Calculated properties

Measurements on unstrained GeCu2O4 (I41/amd) find an ordered moment of 0.89 μB (for Cu, 2 K, neutron powder diffraction). At the HSE06 hybrid DFT level, GeCu2O4 [C2/c, monoclinic] (under biaxial strain of -0.5% in the (110) plane) shows a theoretical smallest direct gap of 3.869 eV and a largest spin moment on one atom of 0.738 μB.